Simulation summary

Within SevenNet-0 (machine-learned potential), NaLi5S6 (R32) is found to have a stiffness matrix element C44 of 4.89 GPa and a Poisson's ratio (Voigt–Reuss–Hill average) of 0.315.
Within MACE-MPA-0 (machine-learned potential), Sc3HfCd4 (P4/mmm) is found to have a stiffness matrix element C44 of 62.41 GPa and a Poisson's ratio (Voigt–Reuss–Hill average) of 0.313.
Within M06-SX, Ba2IrAu (R3m) (+2.4% equibiaxial strain in (0001)) (remark: doubtful: the average over energy may be far from the value at the Fermi level itself, and can even change the other way) is found to have a DOS within ~0.2 eV of EF of 0.379 states/eV per atom.
Within r2SCAN, Nb9Ir (C2/m) is found to have a volume per atom of 17.4 Å3/atom.
NbW5Mo (Fmm2) was studied in r2SCAN, where its calculated energy gap equals 0.00 eV.
YCo2Zn (Pmma) was studied in LDA, where its DOS within ~0.2 eV of EF equals 1.333 states/eV per atom, its spin polarization near the Fermi level equals -48.00 % and its largest local magnetic moment (spin contribution) equals 1.302 Bohr magnetons.
Within optB88-vdW, B19 WIr (Pmma) is found to have a heat of formation of -0.31 eV per atom.
Within PET-MAD-S 1.6 (machine-learned potential), Ag2CuIn3 (P3m1) (remark: without LO-TO splitting) is found to have an ω_max(Γ) of 190 cm⁻¹.
Mg2Lu2O5 (P6_3/mmc) was studied in SCAN, where its calculated energy gap equals 3.16 eV.
Within r2SCAN, M'-yttrium tantalate (P2/c) is found to have a cell length a of 5.121 angstrom, a b-axis length of 5.466 angstrom, a unit-cell parameter c of 5.311 angstrom, a mass per unit volume of 7.507 g/cc, an average nearest-neighbor distance of 1.979 angstrom and a ∠(a, c) of the conventional cell of 96.45 degrees. Measurements on YTaO4 (P2/c) find a = 5.11, c = 5.292 Å (XRD, on the paper's own axes). Measurements on YTaO4 (M' monoclinic, P2/c) find a density of 7.55 g/cm³ (lightly doped phosphor).
Sn4Zn2S3Se3 (C2/m) (at 4.5 GPa) was studied in r2SCAN, where its DOS within ~0.4 eV of EF equals 0.126 states/eV per atom.
Within r2SCAN+rVV10, TaW3Se8 (Imm2) (+1% strain applied along the [100] axis) is found to have a DOS within ~0.4 eV of EF of 0.252 states/eV per atom.
Within r2SCAN, FeRhAg (P4/nmm) (remark: not the ground state) is found to have a magnetic moment of 1.14 μB/atom.
Within HSE06+D3, C5H4P2O3Se2 (P-1) is found to have a volume per atom of 15.5 Å3/atom.
Within HSE06, GaB4As3PSb (P1) is found to have a calculated energy gap of 1.54 eV.
lead metastannate (PbSnO3) (P4/mbm) was studied in PBEsol, where its heat of formation equals -1.48 eV per atom.
Within HSE06, YSc3BN5 (Imm2) is found to have an absorption edge at α = 10 μm⁻¹ of 2.102 eV, a 589 nm reflectivity of 30.95 %, a 589 nm refractive index of 3.438, a k at 589 nm of 0.472, a 193 nm refractive index of 2.265 and a k at 193 nm of 1.441.
Hf2Co3Si4 (P-3m1) was studied in vdW-DF-C09 (remark: doubtful: it includes the strain energy of another functional's geometry), where its heat of formation equals -0.40 eV per atom.
Within DD-PBE0, CaGeS2 (Fd-3m) is found to have a calculated energy gap of 2.66 eV.
Within CAM-B3LYP, KTl3I4 (Cmmm) is found to have a calculated minimum direct band gap of 5.233 eV.
barium hexafluororhodate(IV) (BaRhF6) (R-3m) was studied in PBEsol, where its heat of formation equals -2.51 eV per atom.
Mg2Nb2O7 (C2/m) was studied in WC (remark: doubtful: it includes the strain energy of another functional's geometry), where its heat of formation equals -2.74 eV per atom.
Cd5OTe4 (I-4m2) (at a pressure of 1 GPa) was studied in PBEsol, where its electron effective mass m* equals 0.05 m_e.
Within PBEsol, AlRuNi2C (P4/mmm) is found to have a stiffness matrix element C33 of 540.3 GPa, a stiffness matrix element C44 of 85.57 GPa, a Poisson's ratio (Voigt–Reuss–Hill average) of 0.313, a polycrystalline longitudinal sound velocity of 7.021 km s⁻¹, a vt (polycrystal) of 3.661 km s⁻¹ and an elastic Debye temperature θD of 546.8 K.